First-principles data

Experiment gives CoSn2 (I4/mcm) a volume of 18.42 Å³/atom (diffraction). According to r²SCAN, monoclinic cobalt distannide [C2/m, monoclinic] has a cell volume per atom of 20.4 Å3/atom.

Measurements on GaMgTm (P-62m) find a volume of 21.75 Å³/atom (diffraction). At the r²SCAN level, hexagonal GaMgTm [P6̄2m, hexagonal] shows a cell volume per atom of 21.6 Å3/atom.

At the r²SCAN level, hexagonal CuZr₃Hf₃Sb₂ [P6̄2m, hexagonal] shows a cell volume per atom of 21.2 Å3/atom.

According to r2SCAN+U, NaAgPuBr5 [C2/c] has a cell volume per atom of 34.1 Å3/atom.

At the r2SCAN+U+rVV10 level, kambaldaite (NaNi₄(CO₃)₃(OH)₃·3H₂O) shows a cell volume per atom of 8.6 Å3/atom.

According to r2SCAN+U, Ca2CdNpO6 [R3] has a cell volume per atom of 14.3 Å3/atom.

At the r²SCAN level, LaNiPt3B [P6/mmm] shows a cell volume per atom of 15.8 Å3/atom.

At the r²SCAN level, cubic Mg₃NaK₄F₁₂ [Im3̄m, cubic] shows a cell volume per atom of 13.4 Å3/atom.

According to r2SCAN+U, triclinic CuPbTl₂F₆ [P1̄, triclinic] has a cell volume per atom of 17.1 Å3/atom.

At the r²SCAN level, orthorhombic Sn₃Pt₃CeLa₂ [Amm2, orthorhombic] shows a cell volume per atom of 23.7 Å3/atom.

According to r2SCAN+rVV10, monoclinic La₃SbPN [P2₁/m, monoclinic] has a cell volume per atom of 30.2 Å3/atom.

According to r²SCAN, hexagonal MnK₂H₉ [P6̄2m, hexagonal] has a cell volume per atom of 10.9 Å3/atom.

At the r2SCAN+U level, Y2MnF8 [C2/m] shows a cell volume per atom of 11.8 Å3/atom.

When C7H8N2O3S (P-1) is measured, the volume is 9.81 Å³/atom (110 K, diffraction). According to r2SCAN+rVV10, triclinic C₇H₈N₂O₃S [P1̄, triclinic] has a cell volume per atom of 9.3 Å3/atom.

At the r²SCAN level, La3Ni2Si3 [Cmcm] shows a cell volume per atom of 21.1 Å3/atom.

According to r²SCAN, tetragonal Ir₂RuFe [P4/mmm, tetragonal] has a cell volume per atom of 13.5 Å3/atom.